Pb2VO(PO4)2 (P21/c): theory against experiment

### Volume
| source | value | notes |
|---|---|---|
| r²SCAN+U | 13.78 Å³/atom | calculated |
| expt. | 13.64 Å³/atom | 293 K, diffraction |

### Néel temperature
| source | value | notes |
|---|---|---|
| r²SCAN+U | 2.2 K | calculated |
| expt. | 3.5 K | by neutron diffraction, on a single crystal |